## tetragonal CuPtW (space group I4mm, no. 107)
r²SCAN+rVV10 results
volume: 14 Å³ per atom

## rhombohedral Mg₄O₇Zn₃ (space group R3m, no. 160)
MACE-MPA-0+D3(BJ) (machine-learned potential) results
volume: 10 Å³ per atom

## Co2Ni2AgAl5 (space group P2/m), at 2 GPa
SevenNet-0 (machine-learned potential) results
volume: 13 Å³ per atom

## orthorhombic C₆H₃I₃ (space group P2₁2₁2₁, no. 19), external pressure of 3 GPa
rev-vdW-DF2 results
volume: 16 Å³ per atom
observed: C6H3I3 (P212121) at ambient pressure: volume = 18.62 Å³/atom (161 K, diffraction)

## 4H-Ag, under uniaxial strain of -1% in the [0001] direction
EAM (force field) results
volume: 17 Å³ per atom
observed: unstrained Ag (P63/mmc): volume = 18.04 Å³/atom (diffraction)

## orthorhombic LaSe₂ (space group Pma2, no. 28)
r2SCAN results
volume: 26 Å³ per atom

## trigonal F₂O₆P₂Si (space group P3̄, no. 147), -0.75% biaxial strain parallel to (0001)
rev-vdW-DF2 results
volume: 11 Å³ per atom

## rhombohedral HoInSe₂ (space group R3̄m, no. 166)
r2SCAN results
volume: 28 Å³ per atom

## triclinic C₂₂H₁₂Te₄ (space group P1̄, no. 2)
LDA results
volume: 12 Å³ per atom

## rhombohedral RbSbSeTe (space group R3m, no. 160)
PET-OMAD-S (machine-learned potential) results
volume: 33 Å³ per atom

## orthorhombic BiO₄Sb (space group Cmmm, no. 65)
CHGNet 0.3.0 (machine-learned potential) results
volume: 15 Å³ per atom
observed: BiO4Sb (C2/c): volume = 12.86 Å³/atom (293 K, diffraction)

## monoclinic Fe₂Ni₂Pt₃ (space group Cm, no. 8), -3% biaxial strain parallel to (010)
PET-OMat-S (machine-learned potential) results
volume: 13 Å³ per atom